DFT results

When Sc6Ni2Ru3 (space group Immm) is calculated with r2SCAN, the Debye temperature from elastic wave velocities is 357.5 K.

When Ba2CaSe3 (space group P-3m1) is calculated with r2SCAN, the Debye temperature from elastic wave velocities is 240.4 K.

When YAu4Ga (space group Cmmm) (on the lattice of YCu4Ga) is calculated with PBEsol, the Debye temperature from elastic wave velocities is 344.0 K.

When CsNaMg2P2 (space group P4mm) is calculated with PBEsol, the Debye temperature from elastic wave velocities is 244.9 K.

We ran PBEsol on MgIr2Ge2 (space group Pmmn) and found that its Debye temperature from elastic wave velocities is 294.4 K.

When Cd3ZnSeTe3 (space group P3m1) is calculated with PBEsol, the Debye temperature from elastic wave velocities is 174.9 K.

When Ca2Rh2Zn (space group Immm) is calculated with PBEsol, the Debye temperature from elastic wave velocities is 283.1 K.

We ran PBEsol on NiMn2NbO6 (space group P1) and found that its Debye temperature from elastic wave velocities is 481.3 K.

When MgMnCo2 (space group R-3m) is calculated with PET-OMat-S (machine-learned potential), the Debye temperature from elastic wave velocities is 417.1 K.

We ran PET-OMat-S (machine-learned potential) on Sn3Ge7Si2 (space group Cm) and found that its Debye temperature from elastic wave velocities is 293.1 K.

When HgZn3Se2Te2 (space group Pmm2) is calculated with r2SCAN, the Debye temperature from elastic wave velocities is 211.0 K.

We ran PBEsol on CoSi (space group C2/m) and found that its Debye temperature from elastic wave velocities is 625.6 K. In experiments on CoSi (P213), the Debye temperature is 510 K (calorimetric).

We ran PBEsol on Zr3Bi2Sb (space group Cmcm) and found that its Debye temperature from elastic wave velocities is 290.2 K.

When Y4AsC2Se (space group P2/m) is calculated with HSE06, the Debye temperature from elastic wave velocities is 391.0 K.

When InTe2 (space group P-3m1) is calculated with rev-vdW-DF2, the Debye temperature from elastic wave velocities is 164.8 K.

We ran SG4 on bridgmanite (MgSiO3) (space group Pnma) and found that its Debye temperature from elastic wave velocities is 1049 K. Experiment gives it a Debye temperature of 1080 K (300 K, from elastic constants, from Brillouin sound velocities of Yeganeh-Haeri).